DFT results

C₈H₃₂N₄O₁₆P₄ (space group I4̄) (under 1 GPa) was studied in r2SCAN+D3(BJ) (remark: without LO-TO splitting), where its highest zone-center phonon frequency equals 3425 cm-1.

Ti5Ni4Pt (space group P4/mmm) was studied in EAM (force field) (remark: doubtful: it relaxed to a cell whose proportions differ from the given one's by over 8%; without LO-TO splitting), where its highest zone-center phonon frequency equals 268 cm-1.

Sc₂TiAs₃ (space group I4/mmm) was studied in PET-OMat-S (machine-learned potential) (remark: without LO-TO splitting), where its highest zone-center phonon frequency equals 263 cm-1.

SrSi2-type barium disilicide was studied in PBEsol (remark: without LO-TO splitting), where its highest zone-center phonon frequency equals 368 cm-1. Measurements on BaSi2 (orthorhombic, Pnma) find a highest zone-centre phonon of 486 cm⁻¹ (film, Raman microscopy).

HfZrMoN2 (space group Cm) was studied in MACE-MPA-0 (machine-learned potential) (remark: without LO-TO splitting), where its highest zone-center phonon frequency equals 544 cm-1.

Cs₂N₂F (space group C2/m) was studied in PET-MAD-S 1.6 (machine-learned potential) (remark: without LO-TO splitting), where its highest zone-center phonon frequency equals 1928 cm-1.

Within r2SCAN+D3(BJ), C₉H₈BrNO (space group P1̄) (remark: without LO-TO splitting) is found to have a highest zone-center phonon frequency of 3220 cm-1.

Al2BiSbO8 (space group Immm) was studied in MACE-MPA-0 (machine-learned potential) (remark: without LO-TO splitting), where its highest zone-center phonon frequency equals 710 cm-1.

Within PBEsol, Yb₂PdAuSb₂ (space group P4̄m2) (remark: without LO-TO splitting) is found to have a highest zone-center phonon frequency of 150 cm-1.

PtIn₂SnO₆ (space group R3) was studied in SevenNet-l3i5 (machine-learned potential) (remark: without LO-TO splitting), where its highest zone-center phonon frequency equals 517 cm-1.

LaY2RhPd2Ge3 (space group Amm2) was studied in MACE-MPA-0 (machine-learned potential) (remark: without LO-TO splitting), where its highest zone-center phonon frequency equals 193 cm-1.

Within PBEsol, In3Al2Sb4As (space group Imm2) (remark: without LO-TO splitting) is found to have a highest zone-center phonon frequency of 317 cm-1.

Zn₃Pb₅Se₄Te₄ (space group Cm) was studied in PET-OMat-S (machine-learned potential) (remark: without LO-TO splitting), where its highest zone-center phonon frequency equals 184 cm-1.

PbSn₂ZnS₄ (space group Pmm2) was studied in SevenNet-0 (machine-learned potential) (remark: without LO-TO splitting), where its highest zone-center phonon frequency equals 278 cm-1.

Within SevenNet-0+D3(BJ) (machine-learned potential), AgGaCl₄ (silver tetrachlorogallate) (space group P1̄) (remark: without LO-TO splitting) is found to have a highest zone-center phonon frequency of 350 cm-1.

Within MACE-MPA-0 (machine-learned potential), Ti₂Ni₅ (space group R3̄m) (remark: without LO-TO splitting) is found to have a highest zone-center phonon frequency of 278 cm-1.